Simulation summary

* La4As2SbBi [P2/m], +2.4% strain applied along the [100] axis: GGA-PBEsol atomic volume 31.6 Å³ per atom
* MoO2 [Pa-3]: MACE-MPA-0 (machine-learned potential) atomic volume 11.3 Å³ per atom; vs measured: MoO2 (P21/c): volume 10.96 Å³/atom (diffraction)
* V11Mn [Immm]: r2SCAN+rVV10 atomic volume 12.9 Å³ per atom
* AuAg2Sn4 [C2/m]: HSE12s atomic volume 23.5 Å³ per atom
* CaIrFeP2 [I-4m2]: GGA-PBEsol atomic volume 14.8 Å³ per atom
* SnPt2S3Se3 [P3m1]: PET-OMat-S+D3(BJ) (machine-learned potential) (remark: doubtful: it relaxed to a cell whose proportions differ from the given one's by over 8%) atomic volume 20.1 Å³ per atom
* ScAsS [P4/nmm]: PET-OMat-S (machine-learned potential) atomic volume 18.4 Å³ per atom
* tetragonal YNbO4 [I41/a], -1% biaxial strain in the (001) plane: r²SCAN atomic volume 12.2 Å³ per atom; vs measured: unstrained YNbO4 (C2/c): volume 12.36 Å³/atom (diffraction)
* GeSiO4 [P-421m], (100) plane strained biaxially by +0.8%: GGA-PBEsol atomic volume 8.7 Å³ per atom
* Ba2IrCuIn4 [Amm2]: GGA-PBEsol atomic volume 25.6 Å³ per atom
* Pd3S [Cmcm], -3% strain applied along the [100] axis: PET-MAD-S 1.6 (machine-learned potential) atomic volume 15.8 Å³ per atom
* Nb5C4N [R-3m]: r2SCAN+SOC atomic volume 11.2 Å³ per atom